Calculated properties

Crystal & Space group & System & Theory & Remark & Result & lab value \\
\hline
rhenium sulfide selenide & P2/m & - & rVV10 & - & lowest optical phonon at the zone centre (negative if imaginary) 17.66 cm⁻¹ & - \\
In2ZrHfSc4 & I4/mmm & - & DFT-PBEsol & - & formation energy -0.27 eV/atom & - \\
Sc6SbAs2Se3 & C2/m & - & DFT-r2SCAN & without LO-TO splitting & highest zone-center phonon frequency 295 cm-1 & - \\
SnPb3S4 & Amm2 & +1.6% biaxial strain in the (001) plane & r²SCAN+rVV10 & - & energy relative to the unstrained cell 5.226 meV/atom; mean in-plane stress, positive in tension 2.004 GPa & - \\
WVP2 & Pmc2_1 & - & DFT-HSE06 & - & volume 13.7 Å³/atom & - \\
strontium hexafluorogermanate & Fm-3m & +2.4% biaxial strain in the (111) plane & DFT-r2SCAN & - & theoretical smallest direct gap 7.222 eV & - \\
MoCu3 & P4/mmm & - & DFT-PBEsol & - & density of states within about 0.2 eV of the Fermi level 0.498 states/eV per atom; mean Fermi velocity 5.358 10⁵ m/s; Drude plasma energy (mean over directions) 6.605 eV; Drude plasma energy (in the basal plane) 7.449 eV; Drude plasma energy (along c) 4.464 eV; resistivity times mean free path, ρλ (mean over directions) 8.185 10⁻¹⁶ Ω m² & - \\
In2Rh & Cmc2_1 & - & MACE-MPA-0 (machine-learned potential) & - & shear modulus (Hill average) 19.44 GPa; Young's modulus (Hill average) 53.55 GPa; Poisson's ratio (Hill average) 0.377; longitudinal speed of sound in a polycrystal 3.505 km/s; transverse speed of sound in a polycrystal 1.556 km/s; elastic Debye temperature 184.0 K & - \\
ZnCdGeSe4 & I-4 & - & DFT-PBEsol & - & hole mass (harmonic mean over directions) 0.301 m_e; shear modulus (Hill average) 16.98 GPa; Young's modulus (Hill average) 43.60 GPa; highest zone-centre vibration of the computed cell 274.8 cm⁻¹; energy of mixing from Cd2GeSe4 and Zn2GeSe4 in the I-42m structure 1.419 meV/atom; Poisson's ratio (Hill average) 0.284 & - \\
wurtzite aluminum antimonide & P6_3mc & +0.75% biaxial strain in the (0001) plane & rSCAN & - & energy relative to the unstrained cell 1.304 meV/atom; mean in-plane stress, positive in tension 0.945 GPa & - \\
Mg2CaAs2O8 & P-3 & - & DFT-HSE06 & - & mean electron effective mass 0.46 m_e & - \\
titanium arsenide & P-6m2 & -3% biaxial strain in the (0001) plane, other dimensions held & DFT-PBEsol & - & lowest optical phonon at the zone centre (negative if imaginary) 274.5 cm⁻¹ & - \\
Li2CaSrP2 & P-3m1 & - & PET-MAD-S 1.6 (machine-learned potential) & - & volume 20.6 Å³/atom & - \\
RhScGe & P-62m & - & r²SCAN+rVV10 & - & volume 16.4 Å³/atom & - \\
R-niobium(V) oxide & - & +2% uniaxial strain along [010] & DFT-PBEsol & - & theoretical smallest direct gap 2.858 eV & unstrained Nb2O5 (orthorhombic, Pbam): band gap 3.5 eV \\
Ca4AsTe2Cl & I4/mmm & on the lattice of Ca4SbTe2Cl & DFT-PBEsol & - & lowest optical phonon at the zone centre (negative if imaginary) 20.12 cm⁻¹; mean electronic relative permittivity 6.407; long-wavelength refractive index (mean over directions) 2.531 & - \\
L12 GaFe3 & - & +2% biaxial strain in the (001) plane & vdW-DF2 & - & volume 13.1 Å³/atom & unstrained GaFe3 (Pm-3m): volume 12.45 Å³/atom (diffraction) \\
Al8Pt3Ni & Pm-3m & - & DFT-PBEsol & - & volume 16.5 Å³/atom & - \\
Pb2HgSe2Te & P-3m1 & - & CAM-B3LYP+SOC & - & volume 29.5 Å³/atom & - \\
Y3LaSr3O9 & R3 & on the lattice of Ba3LaY3O9 & HISS+SOC & - & theoretical band gap 5.49 eV & - \\
zirconium carbosulfide & R3m & - & PET-OMat-S (machine-learned potential) & without LO-TO splitting & highest zone-center phonon frequency 571 cm-1 & - \\
Ga2CdZr & P4/mmm & at 1.5 GPa & r²SCAN+SOC & - & density of states within about 0.2 eV of the Fermi level 0.276 states/eV per atom; mean Fermi velocity 7.955 10⁵ m/s & - \\
HfTlLiF6 & P312 & - & DFT-r2SCAN & without LO-TO splitting & highest zone-center phonon frequency 586 cm-1 & - \\
Al2PAs & Pmc21 & +1.5% uniaxial strain along [100] & DFT-r2SCAN & - & lowest optical phonon at the zone centre (negative if imaginary) 81.38 cm⁻¹; mean lattice thermal conductivity at 300 K 48.17 W/(m K); mean lattice thermal conductivity at 300 K with a single isotope of each element 48.17 W/(m K) & - \\